Computed values

Within PBEsol, Cd$_5$S$_3$Se$_2$ in R3m (-0.5% biaxial strain in the (11-20) plane) is found to have a hole mass (harmonic mean over directions) of 0.228 m_e, an energy relative to the unstrained cell of 0.310 meV/atom and a mean in-plane stress, positive in tension of -0.382 GPa.

LaYPt$_4$Ga$_4$ in P4mm (-2% biaxial strain in the (001) plane) was studied in PET-OMat-S (machine-learned potential), where its energy relative to the unstrained cell equals 3.944 meV/atom and its mean in-plane stress, positive in tension equals -1.780 GPa.

tetragonal TiCuKN2 in P-4m2 was studied in PET-OMAD-S (machine-learned potential) (remark: without LO-TO splitting), where its highest zone-center phonon frequency equals 542 cm⁻¹.

Within r2SCAN+rVV10, PbAs$_2$Se$_2$Te$_2$ in R$\bar{3}$m (remark: without LO-TO splitting) is found to have a highest zone-center phonon frequency of 214 cm⁻¹.

Within SevenNet-l3i5 (machine-learned potential), Hf$_2$ZrTiS$_8$ in P$\bar{4}$2m is found to have a lowest optical phonon at the zone centre (negative if imaginary) of 54.24 cm⁻¹.

Within PBEsol, C15b Laves phase MgCu$_4$Sn (at 4 GPa) is found to have a volume of 13.7 Å³ per atom.

Within rev-vdW-DF2, PBr3 in P63 (+0.5% biaxial strain in the (0001) plane) is found to have a volume of 32.4 Å³ per atom.

Within LDA, W$_2$N in P$\bar{3}$1m is found to have a density of states within about 0.2 eV of the Fermi level of 0.537 states/eV per atom.

Within LAK, Ga2AlBSb4 in Cm is found to have a mean electron effective mass of 0.22 electron masses.

delta′-Ti$_2$N in I4$_1$/amd was studied in WC, where its density of states within about 0.2 eV of the Fermi level equals 0.437 states/eV per atom.

Within HSE06@PBE, WMoS$_3$Se in Cm (+3% biaxial strain in the (100) plane, other dimensions held) is found to have a calculated smallest direct gap of 1.536 eV.

Within optB86b-vdW, MnFeCo$_6$ in P4/mmm (remark: doubtful: it includes the strain energy of another functional's geometry) is found to have a formation energy of 0.05 eV per atom.

SiGe in P3m1 (-2% uniaxial strain along [0001]) was studied in GFN1-xTB (tight binding), where its energy relative to the unstrained cell equals 3.654 meV/atom and its uniaxial stress, positive in tension equals -2.540 GPa.

Within GFN1-xTB (tight binding), 3R-MoS2 in R3m (+3.6% uniaxial strain along [11-20], other dimensions held) (remark: doubtful: it relaxed to a cell whose proportions differ from the given one's by over 8%) is found to have a lowest optical phonon at the zone centre (negative if imaginary) of 226.6 cm⁻¹.

Within PBE, InB6Sb7 in R3m is found to have a calculated band gap of 0.00 eV.

Within MACE-MPA-0 (machine-learned potential), zinc-blende BP (-1.5% biaxial strain in the (001) plane) is found to have a volume of 11.4 Å³ per atom. Experiment gives unstrained BP (F-43m) a volume of 11.77 Å³/atom (diffraction).

CsKCr4As4 in C2/m (at 4 GPa) was studied in LDA, where its density of states within about 0.2 eV of the Fermi level equals 0.308 states/eV per atom.

Within LDA, CsCl-type PdLi in Pm$\bar{3}$m is found to have a density of states within about 0.2 eV of the Fermi level of 0.352 states/eV per atom and a mean Fermi velocity of 7.548 10⁵ m/s.

Within r2SCAN, Y$_2$MnFeO$_6$ in P$\bar{6}$m2 (at 16 GPa) (remark: not the ground state) is found to have a net magnetic moment of 0.87 μB per atom.

Within PET-MAD-S 1.6 (machine-learned potential), TaSi2C3 in P3m1 (remark: without LO-TO splitting) is found to have a highest zone-center phonon frequency of 866 cm⁻¹.

ScInSi$_2$O$_7$ in C2 (+2% biaxial strain in the (010) plane, other dimensions held) was studied in PBEsol (remark: doubtful), where its hole mass (harmonic mean over directions) equals 2.317 m_e.

A free-standing 2D crystal of InGaSSe was studied in HSE06@PBE, where its electron affinity equals 4.24 eV.

SnSi$_5$C$_6$ in Cm was studied in r2SCAN, where its mean electron effective mass equals 0.30 electron masses.

WV$_3$SeTe$_7$ in Pm (+1% biaxial strain in the (001) plane) was studied in r2SCAN+rVV10, where its lattice constant a equals 6.404 Å, its lattice constant b equals 3.486 Å, its lattice constant c equals 13.17 Å, its density equals 7.390 g/cm³, its mean distance to the nearest neighbour equals 2.658 Å and its shortest distance from Te to its first shell of neighbours equals 2.628 Å.

Within PBE, B$_3$SbP$_2$ in Cc is found to have a hole mass (harmonic mean over directions) of 0.296 m_e.

Within rev-vdW-DF2, 1T-TiSe2 in P-3m1 (-1% biaxial strain in the (0001) plane) is found to have a lowest optical phonon at the zone centre (negative if imaginary) of 138.6 cm⁻¹.

GeSi2N4 in Pm (-1.6% biaxial strain in the (100) plane) was studied in GFN1-xTB (tight binding), where its mean electron effective mass equals 1.20 electron masses.

In2GeSiO7 in Pm (on the lattice of Y2GeSiO7) was studied in PBE, where its calculated band gap equals 1.31 eV.

Pb$_2$TiZrO$_6$ in Pmm2 was studied in MACE-MPA-0 (machine-learned potential) (remark: doubtful: it relaxed to a cell whose proportions differ from the given one's by over 8%), where its volume equals 14.7 Å³ per atom.

Ti$_2$Nb$_2$CN$_3$ in Pmmm (+1% biaxial strain in the (100) plane) was studied in LDA (remark: doubtful: the k-mesh, or the interpolation on it, may be too coarse), where its density of states within about 0.2 eV of the Fermi level equals 0.400 states/eV per atom.

ScBN2 in P-3m1 was studied in PET-OMat-S (machine-learned potential), where its lowest optical phonon at the zone centre (negative if imaginary) equals -667.2 cm⁻¹.

Ga3Al3As5Sb in Cm was studied in r2SCAN, where its calculated smallest direct gap equals 0.920 eV.